CNZr2 [P4/mmm, tetragonal], Hf_Zr center (next to 5 C and 1 N), with 16.7% hafnium
functional: r2SCAN meta-GGA
cell length a: 3.278 Å
unit-cell parameter c: 13.94 Å
⟨d⟩ from the doped site to its 6 NNs: 2.317 Å
volumetric strain based on volume per atom: -0.859 %

MoSi4C5 [P3m1], neutral C-on-Si antisite (site 2 of 4), 40-atom cell
functional: GFN1-xTB (tight binding)
remark: doubtful: the average over energy may be far from the value at the Fermi level itself, and can even change the other way
D(E) averaged from about 0.4 eV below to about 0.4 eV above EF: 0.207 states/eV per atom

AlO3Sc(11-20) [R3c, rhombohedral], d_slab = 10.2 Å
functional: GGA-PBEsol
remark: doubtful: it includes the strain energy of another functional's geometry
surface formation energy: 1.67 J/m²

BiSb3Te6 [Pm], sheet, 1 layer
functional: PBE+D3(BJ)
average nearest-neighbor distance ⟨dNN⟩: 3.020 Å
thickness between the outermost atoms: 7.475 Å
cell length a: 4.262 Å
b lattice parameter: 7.401 Å

CdMgS5Zn3(11-20) [R3m, rhombohedral], d_slab = 7.7 Å
functional: WC
remark: doubtful: it includes the strain energy of another functional's geometry
surface formation energy: 0.52 J/m²

AuGaIn [F-43m, cubic], Zn_In center, substituted fraction x = 1/8
functional: GGA-PBEsol
remark: doubtful
D(E) averaged from about 0.4 eV below to about 0.4 eV above EF: 0.307 states/eV per atom

Bi3SbTe6, Bi_Te^{×} center (site 2 of 6) in a sheet, 20-atom host supercell
functional: GGA-PBEsol
remark: doubtful
workfunction: 4.90 eV

alpha-OSn
functional: DFT-LDA
calculated band gap: 0.00 eV
experiment: band gap = 0.7 eV

t-O2Zr(101), d_slab = 8.8 Å
functional: DFT-LDA
remark: doubtful: it includes the strain energy of another functional's geometry
surface formation energy: 1.51 J/m²
experiment: O2Zr (tetragonal, P42/nmc): mean surface energy = 0.9 J/m² (nanostructure, surface enthalpy, nanocrystalline samples, area from XRD crystallite size, oxide melt solution calorimetry)

AsGaInN(11-20) [R3m, rhombohedral], d_slab = 7.4 Å
functional: r2SCAN+D3(BJ)
electron affinity χ: 4.51 eV

AsPbSbSi [R3m, rhombohedral]
functional: DFT-LDA
V/N: 31.6 A^3/atom

Ta [Im-3m, cubic]
functional: r2SCAN meta-GGA
D(E) averaged from about 0.4 eV below to about 0.4 eV above EF: 1.242 states/eV per atom

C2GeSi2Sn(010) [Cm, monoclinic], d_slab = 3.4 Å
functional: GGA-PBE
ionization potential (IP): 4.89 eV

ordered Ta0.5Nb0.5C [P-6m2, hexagonal], Ta_Nb^{×} center, 32-atom simulation cell, with respect to the elemental phases
functional: PET-MAD-S 1.6 (machine-learned potential)
formation energy E_f: -0.11 eV

O5Ta2(010) [Cmmm, orthorhombic], d_slab = 19.7 Å
functional: WC
electron affinity χ: 4.76 eV
experiment: O5Ta2 (phase not stated): electron affinity = 3.3 eV

ZrNi5 [F-43m]
functional: DFT-LDA
cell length a: 6.539 Å
experiment: a = 6.707 Å (AuBe5 type, powder)

GeSbZr(100) [P4/nmm, tetragonal], d_slab = 9.5 Å
functional: GGA-PBE
workfunction: 4.06 eV

B1 OZn(001), d_slab = 13.0 Å
functional: r2SCAN meta-GGA
calculated band gap: 1.23 eV
experiment: OZn (phase not stated): band gap = 3.4 eV (intrinsic, undoped)

CoPd3(111) [Pm-3m, cubic], d_slab = 4.5 Å
functional: LDA (VWN)
magnetization M: 0.77 μB per atom

Mg3Sn [Pm-3m], (111) surface, 10.3 Å film
functional: GGA-PBEsol
workfunction: 3.77 eV

Si2Ti(010) [Immm, orthorhombic], d_slab = 8.5 Å
functional: GGA-PBE
total density of states (TDOS) at EF: 0.349 states/eV per atom

Al2GaSb3 [P3m1, trigonal], Si_Ga center (site 1 of 2), substituted fraction x = 1/6
functional: DFT-LDA
remark: doubtful
total spin magnetic moment of the cell: 0.130 Bohr magnetons
max. atomic spin moment ms: 0.022 Bohr magnetons

S2W [P63/mmc, hexagonal], freestanding sheet, 2-layer stack
functional: DFT-LDA
directional harmonic mean hole mass ⟨1/mh*⟩⁻¹: 0.893 m_0

Ge4S2SeTe [Cm, monoclinic]
functional: rev-vdW-DF2
V/N: 23.5 A^3/atom

GeSb2Se2Te2 [R3m, rhombohedral]
functional: rev-vdW-DF2
lowest zone-centre optic mode frequency (negative when imaginary): 38.11 cm^-1

TaW, (100) film, about 8 Å thick, with Nb for the outermost Ta
functional: GGA-PBEsol
average nearest-neighbor distance ⟨dNN⟩: 2.670 Å
thickness between the outermost atoms: 6.298 Å
distance from a substituted site to the nearest host atom in the film: 2.718 Å

KNaGeF6 [F-43m], (110) surface, 5.9 Å film
functional: revPBE+D3(BJ)
remark: doubtful: it includes the strain energy of another functional's geometry
surface formation energy: 0.44 J/m²

As2Ga3Sb(010) [Cc, monoclinic], d_slab = 10.7 Å
functional: BLYP
ionization potential (IP): 4.34 eV

delafossite CuLaO2(11-20) [R-3m, rhombohedral], d_slab = 5.7 Å
functional: PBE+U+D3(BJ)
remark: doubtful: it includes the strain energy of another functional's geometry
surface formation energy: 1.13 J/m²

C2CrTi(11-20) [R-3m, rhombohedral], d_slab = 7.3 Å
functional: DFT-LDA
remark: doubtful
calculated band gap: 0.00 eV

ZrReSi [P31m], Hf substituting for Zr, 1 in 9
functional: optB88-vdW
D(E) averaged from about 0.4 eV below to about 0.4 eV above EF: 0.272 states/eV per atom

Ge6Si5Ta [P-4m2, tetragonal], Ta_i^{×} center, 24-atom host supercell
functional: GGA-PBEsol
D(E) averaged from about 0.4 eV below to about 0.4 eV above EF: 0.372 states/eV per atom